Computed values

* InGa3Te4 [P3m1]: LDA (remark: doubtful: it includes the strain energy of another functional's geometry) formation energy from the elements -0.27 eV per atom
* In6PAs3Sb2 [P3m1], +2.4% biaxial strain in the (0001) plane, other dimensions held: PBEsol mean density of states in a window of roughly ±0.4 eV centred on EF 0.521 states/eV per atom
* TaNiSi2 [I4/mmm, No. 139]: SCAN computed band gap 0.00 eV
* In2GaAlO6 [R3], +1% uniaxial strain along [0001]: HSE06@PBE computed band gap 3.80 eV
* ordered Mg0.5Zn0.5O [P3m1, No. 156], -3% (0001) biaxial strain: PBEsol ΔE vs. the undeformed cell 14.75 meV atom⁻¹, mean in-plane stress (negative in compression) -6.732 GPa
* Hf3SnO8 [P-43m, No. 215]: LDA orientationally averaged effective hole mass (harmonic average) 1.557 m_0
* TaSi3C4 [P3m1]: PW91 formation energy from the elements -0.14 eV per atom
* BaCu2O2 [I41/amd, No. 141]: PBE electron band mass 0.36 m_0
* Ga2BiCl [P-6m2, No. 187]: rev-vdW-DF2 V/N 29.4 A^3/atom
* Fe7Co [Im-3m], +2.4% biaxial strain in the (001) plane, other dimensions held: EAM (force field) ΔE vs. the undeformed cell 15.17 meV atom⁻¹, mean in-plane stress (negative in compression) 8.290 GPa
* PbCaTi2O6 [Cmcm, No. 63]: revPBE formation energy from the elements -2.73 eV per atom
* ordered In1.5Al0.5NSb [Pmm2, No. 25], uniaxial strain ε = -2.4% along [010]: PET-MAD-S 1.6 (machine-learned potential) ΔE vs. the undeformed cell 2.333 meV atom⁻¹, uniaxial tensile stress (negative in compression) -1.380 GPa
* NiZnGa2 [P-3m1, No. 164], at a pressure of 6 GPa: PET-MAD-S 1.6 (machine-learned potential) V/N 14.9 A^3/atom
* AlBNP [P-6m2]: PBE+D3(BJ) (remark: doubtful) low-frequency dielectric constant 16.0
* TiWAl4 [Amm2], +1% uniaxial strain along [001]: MACE-MPA-0 (machine-learned potential) ΔE vs. the undeformed cell 0.587 meV atom⁻¹, uniaxial tensile stress (negative in compression) 1.250 GPa
* HfTa2Nb3C6 [Cm, No. 8], -1.5% (100) biaxial strain: r2SCAN mean density of states in a window of roughly ±0.4 eV centred on EF 0.299 states/eV per atom
* ordered Ga0.5Al0.5N [P4/mmm, No. 123], +0.8% (001) biaxial strain: SevenNet-0 (machine-learned potential) V/N 9.1 A^3/atom
* Ga3SbAs2 [P3m1]: PET-OMAD-S (machine-learned potential) bulk modulus B 56 GPa
* Hf3Ta2Ga3 [P63/mcm, No. 193]: PBE (remark: doubtful: it includes the strain energy of another functional's geometry) formation energy from the elements -0.37 eV per atom
* ordered Sc0.5In0.5N [R-3m, No. 166], +1.6% (0001) biaxial strain: PW91 ΔE vs. the undeformed cell 7.865 meV atom⁻¹, mean in-plane stress (negative in compression) 6.175 GPa
* Co2Si [Fm-3m]: RPBE V/N 12.6 A^3/atom; vs observed: Co2Si (Pnma): volume 10.89 Å³/atom (diffraction)
* GaSb, same cell size and shape as InSb: MACE-MPA-0 (machine-learned potential) Hill shear modulus 18.32 GPa, modulus of elasticity (Hill average) 38.05 GPa, stiffness matrix element C11 31.60 GPa, stiffness matrix element C12 4.81 GPa, stiffness matrix element C44 22.60 GPa, νH 0.038; vs observed: unstrained GaSb (F-43m): shear modulus 34.2 GPa (isotropic average of measured elastic constants), C44 43.24 GPa (single crystal, 293 K, ultrasonic); unstrained GaSb (sphalerite, F-43m): Young's modulus 76 GPa; unstrained GaSb (zincblende, F-43m): C11 88.3 GPa (300 K), C12 40.26 GPa (298 K), Poisson's ratio 0.31
* stishovite (SiO2): PBEsol ΔE (vs. P6322 phase) -99.44 meV atom⁻¹
* MoW2S9 [Cmmm]: PET-MAD-S 1.6 (machine-learned potential) Hill shear modulus 37.67 GPa, modulus of elasticity (Hill average) 97.55 GPa